{"formula": "CsCaYTe3", "sg": "Cmcm", "case": "Bi substituting for Te (4-fold site), 1 in 18", "xc": "GGA-PBE", "lattice parameter a [Å]": 4.734, "cell parameter along the b axis [Å]": 17.57, "length of lattice vector c [Å]": 12.27, "average distance from the dopant site to its 4 nearest neighbors [Å]": 3.238, "change in average atomic volume [%]": 0.358}
{"formula": "FeLiP", "sg": "P4/nmm", "xc": "GGA-PBEsol", "lattice parameter a [Å]": 3.660, "length of lattice vector c [Å]": 5.866, "mass per unit volume [g/cm3]": 3.962, "avg. NN distance rNN [Å]": 2.338, "shortest interatomic contact [Å]": 2.200, "experiment": "a = 3.696 Å (single crystal)"}
{"formula": "(101) C16 FeZr₂ surface", "case": "6.3 Å thin film", "xc": "GGA-PBEsol", "electron work function [eV]": 3.86}
{"formula": "(101̄0) L11 CuPt surface", "case": "5.5 Å thin film", "xc": "r²SCAN", "electron work function [eV]": 5.10}
{"formula": "(110) L10 CuNi surface", "case": "5.2 Å thin film", "xc": "GGA-PBEsol", "specific surface energy [J m-2]": 2.30}
{"formula": "(112̄0) GeSb₂Se₄ surface", "sg": "R3̄m", "case": "9.7 Å thin film", "xc": "r²SCAN", "calculated Eg [eV]": 0.00}
{"formula": "AlMo₂C MAX phase", "case": "neutral nitrogen interstitial defect (Nᵢ), 32-atom host supercell, chemical potentials taken from the elemental phases", "xc": "revTPSS", "remark": "doubtful: it includes the strain energy of another functional's geometry", "defect formation enthalpy ΔHf [eV]": -0.92}
{"formula": "(110) Ru₂NbTa surface", "sg": "P4/mmm", "case": "6.4 Å thin film", "xc": "GGA-PBEsol", "N(E) within ~0.2 eV of EF [states/eV per atom]": 0.897}